compound & space group & system & measured & theory & remark & result \\
\hline
Nb2Ru3Al(110) & P4/mmm & 6.6 Å film & - & GGA-PBEsol & - & γ_surf 2.37 J/m² \\
RuFeIrSi & F-43m & - & - & GGA-PBEsol & - & elastic stiffness constant C12 212.2 GPa; elastic stiffness constant C44 118.8 GPa; largest single-site spin moment (m_max) 3.005 Bohr magnetons; Poisson's ratio (Hill) 0.326; longitudinal sound speed in the polycrystalline material 5.818 km s⁻¹; speed of sound (shear waves, polycrystal) 2.955 km s⁻¹ \\
Ir3Ni5Si8 & Cm & neutral Ir vacancy (V_Ir) (6-fold site), 32-atom cell & - & r2SCAN+rVV10 & - & density of states within about 0.4 eV of the Fermi energy 0.230 states/eV per atom \\
B11 TiAu & P4/nmm & Ag incorporated on the Ti sublattice (Ag_Ti), 1 in 16 & - & WC & - & density of states within about 0.4 eV of the Fermi energy 0.738 states/eV per atom \\
RuRhCoAl3(11-20) & P3m1 & 8.3 Å film & - & HSE & - & density of states within about 0.2 eV of the Fermi energy 0.348 states/eV per atom \\
LiBeN(001) & P21/c & 11.8 Å film & - & N12 & - & ionisation energy 4.77 eV \\
Pb3SnSeTe3 & P4mm & Bi incorporated on the Te sublattice (Bi_Te) (next to 6 Pb), 1 in 12 & - & HSE & - & calculated widest DOS gap near the Fermi level E_F 0.314 eV; calculated energy gap between occupied and unoccupied states 0.000 eV \\
Mg3ZnCd2S3Se3 & Cm & - & - & GGA-PBEsol & - & volume per atom 24.4 A^3/atom \\
Be2HgZn3S6 & C2 & - & - & LDA & - & hole effective mass (harmonic mean over directions) 0.445 m₀ \\
CaNiSiGe2(100) & I4mm & 4.2 Å film & - & r²SCAN & - & density of states within about 0.2 eV of the Fermi energy 0.615 states/eV per atom \\
LaRh4Ge2(001) & P42/mnm & 9.7 Å film & - & r2SCAN+SOC & - & density of states within about 0.2 eV of the Fermi energy 0.902 states/eV per atom \\
Fe4Pt3Ni & P4/mmm & - & - & PET-OMat-S (machine-learned potential) & - & lowest q = 0 optical phonon frequency ν_opt (minus sign if imaginary) 62.52 cm⁻¹ \\
W2Mo8Cr(100) & C2/m & 7.6 Å film & - & HSE12 & - & calculated energy gap 0.00 eV \\
CrTi2TaN4 & P2/m & - & - & HSE & - & largest single-site spin moment (m_max) 2.588 Bohr magnetons \\
VPd2NiGe2 & P-4m2 & (001) surface, 6.6 Å film & - & GGA-PBEsol & - & γ_surf 0.95 J/m² \\
Pt2Ni3 & I4/mmm & - & - & r²SCAN & - & volume per atom 12.6 A^3/atom \\
Ca2Cu2Ga(100) & C2/c & 13.7 Å film & - & HSE & - & calculated energy gap 0.00 eV \\
Ti4PdZn & P4/mmm & - & - & GGA-PBEsol & - & K_0 137 GPa \\
LaPt4Ni & P-31m & neutral La vacancy (V_La) (next to 6 Ni and 12 Pt), 36-atom cell, from the pure elements & - & SevenNet-0 (machine-learned potential) & - & formation enthalpy 5.80 eV \\
WCr4Al & F-43m & neutral interstitial He atom (He_i), 24-atom cell & - & PBEsol+DMFT & - & largest lasting magnetic moment of any d shell in the paramagnetic regime 0.173 Bohr magnetons; largest equal-time local magnetic moment of any d shell 1.934 Bohr magnetons \\
Sr2PdGa10(101) & I4/mmm & 8.6 Å film & - & PET-OMAD-S (machine-learned potential) & - & γ_surf 0.79 J/m² \\
epsilon-iron carbide & - & neutral interstitial O atom (O_i), 24-atom cell & - & r²SCAN & - & maximum change in position of a host atom 0.203 Å \\
Hf2AlN MAX phase & - & neutral Al on the Hf site (Al_Hf), 32-atom cell, from the pure elements & - & PET-MAD-S 1.6 (machine-learned potential) & - & formation enthalpy 2.19 eV \\
PdAuSnBi & P3m1 & - & - & GGA-PBEsol & - & lowest q = 0 optical phonon frequency ν_opt (minus sign if imaginary) 69.02 cm⁻¹ \\
ScInSe2(11-20) & R3m & 9.6 Å film & - & HISS+SOC & - & calculated energy gap 1.51 eV \\
SrPb2O2Cl2 & C2/m & free-standing 2D crystal, 2 layers & - & HISS & - & calculated direct band gap 4.092 eV \\
dinickel boride & Pnma & - & - & PET-OMat-S (machine-learned potential) & without LO-TO splitting & top zone-centre optical mode 589 cm⁻¹ \\
MgCd2Se3 & P-3m1 & - & - & N12-SX & - & calculated energy gap 0.91 eV \\
HfZrSi4 & P-1 & - & - & PET-OMAD-S (machine-learned potential) & - & E_f -0.71 eV per atom \\
Heusler Mn2VAl & Fm-3m & - & saturation moment per atom = 0.4575 μB (polycrystal, 5 K, SQUID VSM magnetisation) & vdW-DF-cx & doubtful & net magnetization 0.49 μB per atom \\
cadmium selenide(100) & Pmmn & 10.8 Å film & - & HSE & - & γ_surf 0.28 J/m² \\
Ti2Si5C7 & R3m & N incorporated on the C sublattice (N_C) (site 6 of 7), 14.3% N & - & r²SCAN & - & lattice constant a 3.129 Å; unit-cell edge length c 54.38 Å; average distance from the impurity site to the 4 nearest atoms 1.935 Å; atomic volume change ΔΩ/Ω_0 -1.193 % \\